Compound  Space group  Case  Method  Remark  Result  expt.
cubic SnGe  F4̄3m  -  GFN1-xTB (tight binding)  -  volume 28.3 Å³ per atom  -
β-SnSe  -  -1.5% isotropic strain within the (010) plane  DFT-LDA  -  energy relative to the unstrained cell 4.529 meV/atom; mean in-plane stress, positive in tension -2.102 GPa  -
Cu4SiP10  R3m  -  PBE+D3  -  density of states within about 0.4 eV of the Fermi level 0.100 states/eV per atom  -
cotunnite-type BaI₂  -  -  GGA-PBE  -  lowest optical phonon at the zone centre (negative if imaginary) 17.11 cm⁻¹; mean electronic relative permittivity 4.213  -
tetragonal Fe₄STe₃  I4mm  pressurized to 12 GPa  PBE+D3(BJ)  -  net moment 0.91 μB per atom  -
rhombohedral GeSb₂Se₂Te₂  R3̄m  pressurized to 4 GPa  MACE-MPA-0 (machine-learned potential)  -  volume 25.3 Å³ per atom  -
orthorhombic InAlSb₂  Pmn2₁  -  GGA-PBEsol  -  hole mass (harmonic mean over directions) 0.096 m_e  -
tetragonal HfTiO₄  I4̄m2  -  GGA-PBEsol  -  calculated smallest direct gap 2.490 eV  -
rhombohedral CdI₂  R3̄m  -  rVV10  -  volume 36.5 Å³ per atom  CdI2 (P3m1): volume = 35.47 Å³/atom (diffraction)
monoclinic SnSi₃CGe₃  Cm  -  GFN1-xTB (tight binding)  doubtful: the gap is so narrow that the bands may be crossed or inverted  calculated band gap 0.10 eV  -
rutile TiO₂  P4₂/mnm  -  GFN1-xTB (tight binding)  -  volume 9.3 Å³ per atom  volume = 10.39 Å³/atom (diffraction)
rhombohedral Hf₃Si₃N₈  R3  -  GGA-PBE  -  bulk modulus 155 GPa  -
orthorhombic BaPb₂Ti₃O₉  Cmmm  -  GGA-PBE  -  volume 12.8 Å³ per atom  -
2H-CuAlO2  P63/mmc  -3.6% biaxial strain in the (0001) plane, other dimensions held  GW (G0W0@PBE)  -  calculated band gap 3.11 eV  -
Sn  Pm-3m  -  rSCAN  -  volume 28.6 Å³ per atom  Sn (I41/amd): volume = 27.05 Å³/atom (diffraction)
tetragonal CaSn₃Se₂S₂  P4/mmm  -  PET-MAD-S 1.6 (machine-learned potential)  -  volume 25.9 Å³ per atom  -
hexagonal Ge₃Hf₃N₈  P6̄  +1% isotropic strain within the (0001) plane  GGA-PBEsol  -  lattice constant a 8.600 Å; lattice constant c 3.233 Å; density 6.939 g/cm³; mean distance to the nearest neighbour 1.912 Å; shortest distance from Hf to its first shell of neighbours 2.010 Å; longest distance from Hf to its first shell of neighbours 2.085 Å  -
monoclinic ScAl₃B₂N₆  Cm  -  r²SCAN  -  volume 10.2 Å³ per atom  -
W3VSi5  Imm2  -  GGA-PBEsol  doubtful: it includes the strain energy of another functional's geometry  energy of formation -0.27 eV per atom  -
face-centered cubic Nb  -  -  GGA-PBEsol  -  density of states within about 0.2 eV of the Fermi level 1.500 states/eV per atom; mean Fermi velocity 5.111 10⁵ m/s  -
orthorhombic K₂BiNbO₆  Pmm2  -  MACE-MPA-0 (machine-learned potential)  -  volume 14.7 Å³ per atom  -
monoclinic TaW₃Mo₂  Cm  [010] axis strained by -3%, remaining dimensions unchanged  CHGNet 0.3.0 (machine-learned potential)  -  energy relative to the unstrained cell 16.53 meV/atom; uniaxial stress, positive in tension -11.35 GPa  -
Cu3Al  P4/mmm  -3% uniaxial strain along [001]  EAM (force field)  -  energy relative to the unstrained cell 2.500 meV/atom; uniaxial stress, positive in tension -2.179 GPa  -
triclinic SiGeSeS₃  P1  -  PET-MAD-S 1.6 (machine-learned potential)  -  energy of formation -0.55 eV per atom  -
tetragonal NbP  I4₁md  pressurized to 7.5 GPa  GGA-PBE  without LO-TO splitting  top optical phonon 399 cm⁻¹  NbP (I41md) at ambient pressure: highest zone-centre phonon = 391 cm⁻¹ (single crystal, Raman at room temperature)
orthorhombic B₃As₂Sb  Imm2  -  PET-MAD-S 1.6 (machine-learned potential)  -  volume 15.1 Å³ per atom  -
KH2PO3Se  Cm  -  GGA-PBEsol  -  bulk modulus 24 GPa  -
Sc5InN6  P2/m  +2% uniaxial strain along [010]  GGA-PBE  -  lattice constant a 5.549 Å; lattice constant b 3.287 Å; lattice constant c 7.849 Å; density 4.913 g/cm³; mean distance to the nearest neighbour 2.246 Å; shortest distance from N to its first shell of neighbours 2.208 Å  -
trigonal YBiAl₂O₆  P3̄m1  -  HSE06@PBE  -  calculated smallest direct gap 3.727 eV  -
B2 AlRu  Pm-3m  on the lattice of TiRu  optB88-vdW  -  bulk modulus 143 GPa  unstrained AlRu (Pm-3m): bulk modulus = 208 GPa
trigonal SnSi₅C₆  P3m1  -2.4% isotropic strain within the (0001) plane  GGA-PBEsol  -  energy relative to the unstrained cell 22.24 meV/atom; mean in-plane stress, positive in tension -13.74 GPa  -
monoclinic Zn₄HfSnO₈  P2/m  constrained to the Cd₄HfSnO₈ lattice  GGA-PBEsol  -  mean electron mass 0.20 electron masses  -